DFT results

Crystal	Space group	System	experimental value	Functional	Remark	Result
rhombohedral ordered Na₀.₅Li₀.₅NbO₃	R3	-	-	HSE06@PBE	-	calculated minimum vertical band gap 5.098 eV
tetragonal Co₃Ru₂Si₁₀	I4/mmm	-	-	LDA (VWN)	-	calculated E_g 0.00 eV
orthorhombic TiSnS₄	Imma	-	-	SevenNet-l3i5 (machine-learned potential)	-	lowest optical-branch frequency at the BZ center (negative for an imaginary mode) -48.99 cm-1
anatase-type ZrO2	I41/amd	-	-	DFT-r2SCAN	doubtful	hole effective mass (harmonic mean over directions) 1.916 mₑ
α-selenium monobromide	-	external pressure of 4 GPa	SeBr (Aea2) at ambient pressure: volume 31.48 Å³/atom (diffraction)	rev-vdW-DF2	-	atomic volume 24.2 Å³/atom
palladium(II) bromide	-	ultrathin sheet, at the lattice parameters of NiBr₂	-	DFT-r2SCAN	-	average distance from each atom to its closest neighbor 2.626 Å; thickness between the outermost atoms 3.111 Å; Pd-site bond length averaged over the 6 nearest neighbours 2.626 Å
monoclinic InAlS₃	Cm	-	-	DFT-PBEsol	-	calculated E_g 1.54 eV
Cu2InAlO4	P-3m1	-	-	DFT-PBEsol	-	formation enthalpy -1.52 eV per atom